We ran r2SCAN+rVV10 on CdBeSiS4 [I-4] and found that its theoretical density is 3.30 g/cm3, its formation energy with respect to competing phases is 26 meV per atom and its cohesive energy is 4.08 eV per atom. We ran DFT-r2SCAN on BaSc2Os [P4/nmm] and found that its average volume per atom is 34.2 Å^3/atom. We ran DFT-r2SCAN on Co4Ni5 [I4/mmm] and found that its minimum anti-site pair energy is -0.02 eV. We ran DFT-r2SCAN on LaCuS2 [P21/c] and found that its bulk modulus B0 is 71 GPa. We ran r2SCAN+rVV10 on Sr3Cl2F4 [P4/nmm] and found that its modulus of elasticity in shear is 32 GPa and its Young's modulus E is 82 GPa. We ran DFT-r2SCAN on Cu6Be17Ga [R3m] and found that its theoretical density is 4.69 g/cm3, its formation energy with respect to competing phases is 18 meV per atom, its cohesive energy is 3.88 eV per atom and its electronic DOS g(EF) is 0.10 per eV per atom. We ran the study of adsorption in BEEF-vdW (on RPBE's structures) on the (001) surface of SrLa2Sb2Se3 [P4/nmm] (slab: large) and found that its BEEF-vdW error estimate for E_ads(O) is 0.34 eV. We ran DFT-HSE06 on β-silver gallium oxide and found that its calculated minimum direct band gap is 1.90 eV, its calculated band gap with SOC is 1.78 eV, its theoretical density is 6.30 g/cm3 and its formation energy with respect to competing phases is 43 meV per atom. As measured, it has a band gap of 2.1 eV (β). When chalcopyrite BeCN2 [I-42d] is calculated with DFT-r2SCAN, the average volume per atom is 6.1 Å^3/atom. We ran r2SCAN+U+rVV10 on copper germanate [C2/m] and found that its average volume per atom is 11.3 Å^3/atom. As measured, CuGeO3 (Pmma) has a volume of 11.98 Å³/atom (diffraction). We ran DFT-HSE06 on LaMgPO [P4/nmm] and found that its net spin moment is 0.00 μB/atom. When Sr3SnSe4 [I-43m] is calculated with DFT-r2SCAN, the net spin moment is 0.00 μB/atom. When Au7Hg [P-6m2] is calculated with DFT-r2SCAN, the ΔE_H* (r2SCAN) is 0.10 eV, the ΔE_O* (r2SCAN) is 2.20 eV and the r2SCAN-calculated ΔΔE_ads(H − O) is -2.10 eV. When Th2TiN4 [Cmce] is calculated with DFT-HSE06, the calculated minimum direct band gap is 1.19 eV and the calculated band gap with SOC is 1.10 eV. We ran DFT-r2SCAN on NiPt2PbSb2 [P63/mmc] and found that its average volume per atom is 20.1 Å^3/atom. We ran r2SCAN+rVV10 on MgGaOSCl [P-3m1] and found that its average volume per atom is 17.7 Å^3/atom.